Simulation summary

1. Rh2MnCuF12 [P-1, #2]: PBE (remark: not the ground state; doubtful) net spin moment 0.3 Bohr magnetons per atom
2. Ti2LaKO6 [Fm-3m, #225]: SevenNet-l3i5 (machine-learned potential) (remark: without LO-TO splitting) highest optical phonon frequency at Γ 808 1/cm
3. ZnMg3F8 [Pmmm, #47]: HSE06@PBE calculated VBM–CBM gap 8.0 eV
4. B1 silver monochloride, (110) plane strained biaxially by +1.5%: PBE E(ε) − E(0) 0.701 meV per atom, mean in-plane stress σ∥ (positive = tensile) 0.498 GPa
5. NbTaLi2O6 [R-3, #148], (0001) in-plane biaxial strain of +2%, no out-of-plane cell relaxation: PBE hole effective mass (harmonic mean over directions) 2.065 m_0, E(ε) − E(0) 7.114 meV per atom, mean in-plane stress σ∥ (positive = tensile) 5.572 GPa
6. CoMgO2 [P3m1, #156]: vdW-DF-C09 (remark: doubtful: it includes the strain energy of another functional's geometry) formation energy per atom -1.7 eV/atom
7. ScGa2AlN4 [P-42m]: PBE CBM effective mass 0.28 m_0
8. NbTaN2 [Pmm2, #25], pressure: 15 GPa: revPBE N(E) within ~0.2 eV of EF 0.058 states/eV per atom
9. Ru2NbTa [P4/mmm, #123], (100) plane strained biaxially by +1.5%: PBEsol mean atomic volume 16 Å³ per atom
10. gallium monophosphide (GaP), cell parameters taken from AlP: HSE06@PBE calculated VBM–CBM gap 2.3 eV; vs lab value: unstrained GaP (cubic, F-43m): band gap 2.26 eV (300 K)
11. LiP2VSe6 [C2, #5]: rev-vdW-DF2 (remark: doubtful: the average over energy may be far from the value at the Fermi level itself, and can even change the other way) N(E) within ~0.2 eV of EF 0.525 states/eV per atom
12. AlGaInScS6 [R3, #146], (11-20) in-plane biaxial strain of -1.5%, no out-of-plane cell relaxation: PBE calculated VBM–CBM gap 1.6 eV
13. ZrCaO2S [P4/mmm, #123]: MACE-MPA-0 (machine-learned potential) (remark: without LO-TO splitting) highest optical phonon frequency at Γ 471 1/cm
14. GeSi3 [P-6m2, #187], (11-20) in-plane biaxial strain of +1.5%, no out-of-plane cell relaxation: PBEsol average nearest-neighbor distance 2.390 Å, distance from silicon to the closest atom in its first coordination shell 2.383 Å, d_max from Si to its first coordination shell 2.450 Å
15. Pb2TiRuO6 [Pmm2]: r2SCAN net spin moment 0.2 Bohr magnetons per atom
16. NiCoF4 [Cmmm, #65]: MACE-MPA-0 (machine-learned potential) B0 95 GPa
17. TiVHfO6 [P3m1, #156], pressure: 15 GPa: PBEsol+U N(E) within ~0.2 eV of EF 0.231 states/eV per atom, degree of spin polarisation around EF 100 %, largest local magnetic moment (spin contribution) 1.087 μB
18. NiAs-type MoN [P63/mmc]: MACE-MPA-0 (machine-learned potential) mean atomic volume 10 Å³ per atom; vs lab value: MoN (P63mc): volume 10.01 Å³/atom (diffraction)
19. Mo2S3Se [P3m1], -1.5% uniaxial strain along [1-100]: HSEsol calculated minimum direct band gap 1.976 eV
20. Al2AgCo [P4/mmm, #123], (001) plane strained biaxially by -1.2%: PBEsol N(E) within ~0.2 eV of EF 0.359 states/eV per atom, average Fermi velocity 6.294 10⁵ m/s, degree of spin polarisation around EF 12.23 %, largest local magnetic moment (spin contribution) 0.479 μB, E(ε) − E(0) 1.725 meV per atom, mean in-plane stress σ∥ (positive = tensile) -1.530 GPa
21. MgScGaO4 [R3m]: TPSS CBM effective mass 0.40 m_0
22. hafnium(IV) selenide (HfSe2) [P63/mmc, #194]: optB88-vdW GH 16.95 GPa, Hill Young's modulus EH 44.09 GPa, E − E_1T 190.3 meV per atom, Poisson's ratio (Hill) 0.301
23. In4AsN3 [P-43m, #215], -0.75% [001] uniaxial strain: GFN1-xTB (tight binding) E(ε) − E(0) 0.162 meV per atom, σ (uniaxial, tension positive) -0.347 GPa
24. bismuth tellurium chloride (BiTeCl), two-dimensional crystal: PBEsol E_vac − E_CBM 4.3 eV
25. Bi3Te2Se [P3m1], -2.4% biaxial strain in the (0001) plane: r2SCAN+D4 calculated VBM–CBM gap 0.2 eV
26. In2GaAlO6 [R3]: PW91 (remark: doubtful) hole effective mass (harmonic mean over directions) 1.947 m_0
27. half-Heusler PtHfGe: r2SCAN calculated VBM–CBM gap 1.3 eV
28. Co2Zr [Fd-3m, #227]: EAM (force field) mean atomic volume 14 Å³ per atom; vs lab value: volume 13.89 Å³/atom (diffraction)
29. Zn2SSe [Pmn21]: Stillinger-Weber (force field) mean atomic volume 21 Å³ per atom
30. Zn2CdMgO4 [R3m, #160]: MACE-MPA-0+D3(BJ) (machine-learned potential) (remark: without LO-TO splitting) highest optical phonon frequency at Γ 597 1/cm
31. AuInS3 [C2/c, #15], (100) plane strained biaxially by -2.4%: HSE06@PBE calculated VBM–CBM gap 1.3 eV
32. CdPbSe2 [R-3m, #166], (0001) plane strained biaxially by +1.5%: r2SCAN perpendicular strain ε⊥ along the (0001) normal -1.473 %